{"compound": "ordered Sn0.5Si0.5SSe", "system": "2D slab", "method": "HSE06@PBE", "remark": "doubtful", "valence band maximum below the vacuum level [eV]": 6.55}
{"compound": "WMoO6", "space_group": "P21/m", "system": "+1% biaxial strain in the (001) plane", "method": "GGA-PBE", "cell parameter a [Å]": 6.771, "lattice parameter b [Å]": 5.383, "unit-cell parameter c [Å]": 6.640, "density ρ [g/cm3]": 5.336, "average nearest-neighbor distance [Å]": 1.825, "shortest bond length from Mo to its first coordination sphere [Å]": 1.725}
{"compound": "Cs2AgYCl6", "space_group": "Fm-3m", "system": "-1% biaxial strain in the (001) plane", "method": "GGA-PBEsol", "low-frequency dielectric constant": 11.1}
{"compound": "orthorhombic Sn2Cu3Ag3", "space_group": "#38", "system": "(010)-plane biaxial strain: +2%", "method": "GGA-PBE", "maximum distance from Cu to its first-shell neighbors [Å]": 3.223, "strain perpendicular to the (010) plane [%]": -2.378}
{"compound": "BiSbTe3", "system": "2D slab, under an in-plane biaxial strain of +3.2%", "method": "GGA-PBEsol", "average nearest-neighbor distance [Å]": 3.064, "vertical height h between the lowest and highest atoms [Å]": 7.177, "shortest bond length from Bi to its first coordination sphere [Å]": 3.061, "maximum distance from Bi to its first-shell neighbors [Å]": 3.241}
{"compound": "L10 NiCo", "space_group": "#123", "system": "pressure: 10 GPa", "method": "MEAM (force field)", "atomic volume [A^3/atom]": 10.5}
{"compound": "tetragonal vanadium pentoxide", "space_group": "#139", "experiment": "V2O5 (orthorhombic, Pmmn): density 3.36 g/cm³", "method": "GGA-PBE", "density ρ [g/cm3]": 2.763, "average nearest-neighbor distance [Å]": 1.792, "cell parameter a [Å]": 4.980, "unit-cell parameter c [Å]": 8.814, "average V-site bond length (5 nearest neighbors) [Å]": 1.805}
{"compound": "rutile tin dioxide", "system": "(110)-plane biaxial strain: +2.4%", "experiment": "unstrained SnO2 (P42/mnm): volume 11.91 Å³/atom (diffraction)", "method": "rigid-ion Morse (force field)", "atomic volume [A^3/atom]": 12.4}
{"compound": "rhombohedral AlHf5SiC3", "space_group": "#160", "system": "(0001)-plane biaxial strain: +2%", "method": "GGA-PBEsol", "cell parameter a [Å]": 3.322, "unit-cell parameter c [Å]": 48.60, "density ρ [g/cm3]": 10.55, "average nearest-neighbor distance [Å]": 2.394, "shortest bond length from Al to its first coordination sphere [Å]": 2.983, "maximum distance from Al to its first-shell neighbors [Å]": 3.322}
{"compound": "trigonal ordered InSe0.75S0.25", "space_group": "#156", "method": "LAK", "calculated smallest direct gap [eV]": 1.282}
{"compound": "monoclinic Ta2CuP3F3", "space_group": "#8", "method": "SevenNet-0 (machine-learned potential)", "remark": "doubtful: it includes the strain energy of another functional's geometry", "formation energy from the elements [eV per atom]": -1.06}
{"compound": "tetragonal MoSiC2", "space_group": "#115", "system": "(001)-plane biaxial strain: +2%", "method": "GGA-PBE", "N(E) within ~0.2 eV of E_F [states/eV per atom]": 0.674, "average Fermi velocity [10⁵ m/s]": 3.870, "average in-plane normal stress (+ tensile, − compressive) [GPa]": 5.313}
{"compound": "hexagonal molybdenum tribromide", "space_group": "#193", "system": "(10-10)-plane biaxial strain: +1.6%", "method": "PBE+D3(BJ)", "remark": "doubtful: the k-mesh, or the interpolation on it, may be too coarse", "magnetization M [μ_B/atom]": 0.54}
{"compound": "tetragonal Ir2CoSi6", "space_group": "#139", "method": "PW91", "N(E) within ~0.2 eV of E_F [states/eV per atom]": 0.357}
{"compound": "Ga3AlAs4", "space_group": "P3m1", "system": "+0.75% uniaxial strain along [0001]", "experiment": "Ga0.75Al0.25As (alloy, F-43m): band gap 1.81 eV (film, 300 K, direct, reflectivity)", "method": "GGA-PBE", "calculated band-gap energy [eV]": 0.36}
{"compound": "tetragonal Al7Sn", "space_group": "#123", "system": "constrained to the GaAl7 lattice", "method": "PET-OMAD-S (machine-learned potential)", "elastic stiffness constant C44 [GPa]": 37.79}
{"compound": "MgZnIn4O8", "space_group": "F-43m", "method": "SevenNet-l3i5 (machine-learned potential)", "atomic volume [A^3/atom]": 13.3}
{"compound": "hexagonal ZnK6Te4", "space_group": "#186", "system": "biaxially strained by +2% in the (0001) plane, cell otherwise fixed", "method": "GGA-PBE", "calculated smallest direct gap [eV]": 1.523}
{"compound": "orthorhombic Zr2HfCa3O9", "space_group": "#65", "method": "GGA-PBEsol", "density ρ [g/cm3]": 5.064, "average nearest-neighbor distance [Å]": 2.138, "cell parameter a [Å]": 5.795, "lattice parameter b [Å]": 17.47, "unit-cell parameter c [Å]": 4.049, "d_avg (Ca site to first-shell neighbours) [Å]": 2.855}
{"compound": "beta-Ti3Au", "space_group": "Pm-3n", "system": "+0.8% biaxial strain in the (001) plane", "method": "PET-MAD-S 1.6 (machine-learned potential)", "remark": "without LO-TO splitting", "maximum zone-center phonon frequency (no LO-TO splitting) [cm-1]": 297}
{"compound": "tetragonal CuRuMo2", "space_group": "#99", "method": "GGA-PBE", "N(E) within ~0.2 eV of E_F [states/eV per atom]": 1.007, "average Fermi velocity [10⁵ m/s]": 2.611}
{"compound": "KH", "space_group": "Fm-3m", "experiment": "volume 23.15 Å³/atom (diffraction)", "method": "GGA-PBE", "atomic volume [A^3/atom]": 23.1}
{"compound": "orthorhombic InSc2YN4", "space_group": "#25", "system": "(001)-plane biaxial strain: +2.4%", "method": "MS2", "calculated smallest direct gap [eV]": 1.026}
{"compound": "cubic AlCuBaH6", "space_group": "#216", "method": "revTPSS", "N(E) within ~0.2 eV of E_F [states/eV per atom]": 0.053}
{"compound": "quartz-type aluminum arsenate", "system": "under uniaxial strain of +1.6% in the [0001] direction", "method": "GGA-PBE", "average transverse strain [%]": -0.394}
{"compound": "orthorhombic Ga4Cr", "space_group": "#71", "method": "PET-OMat-S (machine-learned potential)", "remark": "not the ground state", "formation energy from the elements [eV per atom]": 0.14}
{"compound": "trigonal AlGa2As3", "space_group": "#156", "method": "GGA-PBEsol", "cell parameter a [Å]": 4.023, "unit-cell parameter c [Å]": 9.849, "density ρ [g/cm3]": 4.706, "average nearest-neighbor distance [Å]": 2.461, "shortest bond length from Ga to its first coordination sphere [Å]": 2.461, "maximum distance from Ga to its first-shell neighbors [Å]": 2.469}
{"compound": "w-boron nitride", "space_group": "#186", "experiment": "density 3.487 g/cm³ (wurtzite), a = 2.55, c = 4.213 Å (w-BN, 298 K, X-ray structural analysis)", "method": "LDA", "density ρ [g/cm3]": 3.565, "average nearest-neighbor distance [Å]": 1.551, "cell parameter a [Å]": 2.527, "unit-cell parameter c [Å]": 4.181, "average B-site bond length (4 nearest neighbors) [Å]": 1.554}
{"compound": "Al2SbCl", "space_group": "P-6m2", "method": "GGA-PBE", "N(E) within ~0.2 eV of E_F [states/eV per atom]": 0.261}
{"compound": "NaLi7O4", "space_group": "Cm", "system": "-0.5% biaxial strain in the (010) plane", "method": "GGA-PBE", "electron effective mass [m_e]": 0.67}
{"compound": "tetragonal ordered Ge0.5Si0.5S2", "space_group": "#82", "system": "under uniaxial strain of +2.4% in the [110] direction", "method": "GGA-PBE", "atomic volume [A^3/atom]": 24.7}
{"compound": "cubic CdLiP", "space_group": "#216", "system": "constrained to the LiZnP lattice", "method": "GGA-PBE", "hole effective mass m_h* harmonically averaged over directions [m_e]": 0.215}